When Sc2Se3 (scandium(III) selenide) in No. 148 is calculated with PET-OMat-S (machine-learned potential), the incompressibility is 48 GPa.

We ran PBEsol+DMFT on HfNi3 in Pm-3m and found that its maximum dynamically screened moment of a d shell in the paramagnetic state is 0.021 μB, its largest instantaneous d-electron local moment is 1.015 μB and its quasiparticle mass enhancement is 1.129.

We ran r²SCAN+SOC on W2N in Pnnm and found that its volume is 12.2 Å^3/atom.

We ran PBEsol on half-Heusler NiYSb (remark: doubtful) and found that its average electronic part of the relative permittivity is 18.28, its mean κ_lat (T = 300 K) is 9.560 W m-1 K-1, its mean κ_lat of the monoisotopic crystal at room temperature is 9.820 W m-1 K-1 and its long-wavelength index of refraction (isotropic average) is 4.275. Experimentally, it has a thermal conductivity of 2.3 W/(m K) (300 K, lattice part).

We ran HSE06 on Sn2S2SeTe in No. 156 and found that its electronic DOS in a window of about ±0.2 eV centered on the Fermi energy is 0.158 states/eV per atom.

When Ta6C5 in C2/m is calculated with N12, the electronic DOS in a window of about ±0.4 eV centered on the Fermi energy is 0.312 states/eV per atom.

We ran r²SCAN+SOC on CdAgGaSe2S in P1 (remark: doubtful: it includes the strain energy of another functional's geometry) and found that its formation energy is -0.62 eV per atom.

When Zn3AuPd2 in No. 123 is calculated with PBEsol+SOC, the calculated band gap E_g is 0.00 eV.